Computed values

When titanium molybdenum tantalum sulfide (TiMo2TaS8) in P-6m2, No. 187 is calculated with rev-vdW-DF2, the density of states within about 0.4 eV of the Fermi level is 0.312 states/eV per atom.
When Ba6Re2N6O in R-3 (+1.6% biaxial strain in the (0001) plane) is calculated with r²SCAN, the density of states within about 0.4 eV of the Fermi level is 0.491 states/eV per atom, the spin polarisation near the Fermi level is -12.67 % and the largest spin moment on one atom is 0.036 μB.
We ran LDA on C6GeSi5 in P3m1, No. 156 and found that its density of states within about 0.4 eV of the Fermi level is 0.129 states/eV per atom.
We ran MS1 on barium titanium ruthenium oxide (Ba4TiRu3O12) in R-3m, No. 166 (at 7.5 GPa) (remark: doubtful: the average over energy may be far from the value at the Fermi level itself, and can even change the other way) and found that its density of states within about 0.4 eV of the Fermi level is 0.308 states/eV per atom and its spin polarisation near the Fermi level is -42.34 %.
We ran LDA (VWN) on orthorhombic La2CuO4 and found that its density of states within about 0.4 eV of the Fermi level is 0.157 states/eV per atom.
We ran LDA on pyrite-type MnTe2 and found that its density of states within about 0.4 eV of the Fermi level is 0.862 states/eV per atom and its largest spin moment on one atom is 4.047 μB. As measured, it has an ordered moment of 4.28 μB (for Mn, 4 K, neutron diffraction).
We ran r²SCAN on barium tin copper selenide (BaSnCuSe3) in P21/m, No. 11 (+1% biaxial strain in the (010) plane) and found that its density of states within about 0.4 eV of the Fermi level is 0.458 states/eV per atom, its energy relative to the unstrained cell is 1.191 meV/atom and its mean in-plane stress, positive in tension is 0.584 GPa.
When aluminum phosphide (Al13P2) in R-3m, No. 166 is calculated with r2SCAN-L, the density of states within about 0.4 eV of the Fermi level is 0.358 states/eV per atom.
When InAl2NAs2 in P3m1, No. 156 is calculated with r²SCAN, the density of states within about 0.4 eV of the Fermi level is 0.092 states/eV per atom.
We ran GGA-PBEsol on the Ca-La-Rh-Sn compound Ca3LaRh4Sn8 in Cm, No. 8 (at 1 GPa) and found that its density of states within about 0.4 eV of the Fermi level is 0.404 states/eV per atom.
When Pd8InSn2 in C2/m (on the lattice of Au8InSn2) is calculated with HSE06, the density of states within about 0.4 eV of the Fermi level is 0.351 states/eV per atom.
We ran r²SCAN on the Mo-Co-Ni-Ag compound Mo4Co2NiAg in Pmm2, No. 25 (on the lattice of Mo4Co2CuNi) and found that its density of states within about 0.4 eV of the Fermi level is 0.772 states/eV per atom.
We ran MS-B86bl on the Nb-In compound Nb15In in Pm-3m, No. 221 and found that its density of states within about 0.4 eV of the Fermi level is 1.101 states/eV per atom.
When the Mn-Fe-Pt-Pd compound MnFe11Pt2Pd2 in Amm2, No. 38 (-2.4% biaxial strain in the (100) plane, other dimensions held) is calculated with GGA-PBEsol, the density of states within about 0.4 eV of the Fermi level is 1.230 states/eV per atom, the spin polarisation near the Fermi level is -17.09 %, the largest spin moment on one atom is 2.982 μB, the energy relative to the unstrained cell is 20.41 meV/atom and the mean in-plane stress, positive in tension is -11.04 GPa.
We ran LDA on copper tantalum niobium antimonide (CuTaNbSb3) in I212121, No. 24 and found that its density of states within about 0.4 eV of the Fermi level is 0.562 states/eV per atom.
When B4Al3Sb4As3 in Imm2, No. 44 is calculated with r²SCAN, the density of states within about 0.4 eV of the Fermi level is 0.067 states/eV per atom.